{"formula": "SnZrO4", "case": "sheet", "xc": "optB88-vdW", "orientationally averaged effective hole mass (harmonic average) [m_e]": 1.859}
{"formula": "monoclinic WMoS4", "sg": "Cm", "case": "sheet, 1L nanosheet", "xc": "DFT-LDA", "remark": "doubtful", "orientationally averaged effective hole mass (harmonic average) [m_e]": 0.505}
{"formula": "LiCuHgI4", "sg": "P222", "xc": "SCAN", "orientationally averaged effective hole mass (harmonic average) [m_e]": 0.837}
{"formula": "Pb2CaWO6", "sg": "I4/m", "xc": "DFT (PBE)", "orientationally averaged effective hole mass (harmonic average) [m_e]": 0.836}
{"formula": "orthorhombic TiWO5", "sg": "Pmn21", "xc": "revPBE", "orientationally averaged effective hole mass (harmonic average) [m_e]": 2.397}
{"formula": "orthorhombic Na2S3", "sg": "Cmc21", "xc": "DFT (PBEsol)", "orientationally averaged effective hole mass (harmonic average) [m_e]": 1.352}
{"formula": "Na3AgTa2Sb2O12", "sg": "R3", "xc": "DFT (PBE)", "orientationally averaged effective hole mass (harmonic average) [m_e]": 2.258, "enthalpy of mixing ΔH_mix from the R-3 end members Ag2TaSbO6 and Na2TaSbO6 [meV atom⁻¹]": -0.546}
{"formula": "monoclinic Sc3In2GaN6", "sg": "C2/m", "xc": "optB88-vdW", "remark": "doubtful", "orientationally averaged effective hole mass (harmonic average) [m_e]": 0.422}
{"formula": "trigonal SnGe2Se2Te", "sg": "P3m1", "xc": "GLLB-SC", "remark": "doubtful", "orientationally averaged effective hole mass (harmonic average) [m_e]": 0.163}
{"formula": "trigonal In2GaAl3P5N", "sg": "P31m", "xc": "DFT (PBE)", "orientationally averaged effective hole mass (harmonic average) [m_e]": 0.269, "enthalpy of mixing ΔH_mix from the P31m end members In2GaAl3N6 and In2GaAl3P6 [meV atom⁻¹]": 65.52}
{"formula": "triclinic SiGe3C2O2S2", "sg": "P1", "xc": "LAK", "remark": "doubtful", "orientationally averaged effective hole mass (harmonic average) [m_e]": 1.982}
{"formula": "Sc2YAlSi4O14", "sg": "C2", "xc": "MS2", "remark": "doubtful", "orientationally averaged effective hole mass (harmonic average) [m_e]": 2.798}
{"formula": "monoclinic LuYO3", "sg": "Cm", "xc": "r2SCAN meta-GGA", "remark": "doubtful", "orientationally averaged effective hole mass (harmonic average) [m_e]": 1.970}
{"formula": "YGaAlN3", "sg": "P21", "xc": "DFT (PBE)", "orientationally averaged effective hole mass (harmonic average) [m_e]": 1.360}
{"formula": "orthorhombic Li2CdGeO4", "sg": "C2221", "xc": "PBE+D3", "remark": "doubtful", "orientationally averaged effective hole mass (harmonic average) [m_e]": 2.829}
{"formula": "tetragonal HfZrTi2O8", "sg": "I-4", "xc": "GLLB-SC", "orientationally averaged effective hole mass (harmonic average) [m_e]": 2.048}
{"formula": "Al5P3As2", "sg": "Imm2", "xc": "DFT (PBE)", "orientationally averaged effective hole mass (harmonic average) [m_e]": 0.299}
{"formula": "SiAs", "case": "sheet", "xc": "WC", "orientationally averaged effective hole mass (harmonic average) [m_e]": 1.008}
{"formula": "monoclinic Al6As2PSb3", "sg": "Cm", "xc": "DFT (PBE)", "orientationally averaged effective hole mass (harmonic average) [m_e]": 0.198, "arithmetic mean of the Voigt and Reuss shear moduli [GPa]": 34.00, "Young's modulus (Voigt–Reuss–Hill average) [GPa]": 85.28, "frequency of the highest optical mode at Γ in the computed cell [cm⁻¹]": 385.5, "enthalpy of mixing ΔH_mix from the R3m end members Al2AsSb and Al2PSb [meV atom⁻¹]": -0.445}
{"formula": "rhombohedral Bi2Se3", "case": "sheet, 3-layer stack", "xc": "r²SCAN+D3(BJ)", "orientationally averaged effective hole mass (harmonic average) [m_e]": 0.709}
{"formula": "In2SeS", "sg": "Pmn21", "xc": "BLYP+D3", "orientationally averaged effective hole mass (harmonic average) [m_e]": 0.678}
{"formula": "monoclinic Li6VPO8", "sg": "Pm", "xc": "r²SCAN+rVV10", "remark": "doubtful", "orientationally averaged effective hole mass (harmonic average) [m_e]": 3.037}
{"formula": "monoclinic Ge2Bi3SbTe8", "sg": "Pm", "xc": "DFT-LDA", "orientationally averaged effective hole mass (harmonic average) [m_e]": 0.082}
{"formula": "Cs5Sr2Sb3", "sg": "I4/mmm", "xc": "DFT (PBE)", "remark": "doubtful: the gap is so narrow that the bands may be inverted", "orientationally averaged effective hole mass (harmonic average) [m_e]": 0.572}
{"formula": "H2Zn4AsPO10", "sg": "P1", "xc": "r2SCAN meta-GGA", "remark": "doubtful", "orientationally averaged effective hole mass (harmonic average) [m_e]": 3.149}
{"formula": "cubic InB3N4", "sg": "P-43m", "xc": "DFT (PBE)", "orientationally averaged effective hole mass (harmonic average) [m_e]": 1.012}
{"formula": "orthorhombic CdGa2S4", "sg": "Ama2", "xc": "DFT-LDA", "orientationally averaged effective hole mass (harmonic average) [m_e]": 0.510, "measured": "CdGa2S4 (I-4): hole mass = 0.59 m_e (single crystal, 10 K, analysis of measured exciton spectra)"}
{"formula": "BiScSTe2", "sg": "R3m", "case": "sheet, 1 layer", "xc": "DFT (PBEsol)", "orientationally averaged effective hole mass (harmonic average) [m_e]": 0.386}
{"formula": "3R-MoS2", "case": "sheet, 5-layer stack", "xc": "LDA (VWN)", "orientationally averaged effective hole mass (harmonic average) [m_e]": 0.685}
{"formula": "monoclinic In2AlAs3", "sg": "Pm", "xc": "r²SCAN+D3(BJ)", "orientationally averaged effective hole mass (harmonic average) [m_e]": 0.126}
{"formula": "SnGeSi4O12", "sg": "C2", "xc": "DFT (PBEsol)", "orientationally averaged effective hole mass (harmonic average) [m_e]": 3.033, "enthalpy of mixing ΔH_mix from the C2 end members GeSi2O6 and SnSi2O6 [meV atom⁻¹]": 3.767}
{"formula": "Mg3Zn4CdS8", "sg": "Pm", "xc": "DFT-LDA", "orientationally averaged effective hole mass (harmonic average) [m_e]": 0.543, "enthalpy of mixing ΔH_mix from the Pm end members Mg3Zn5S8 and Mg3Cd5S8 [meV atom⁻¹]": 5.024}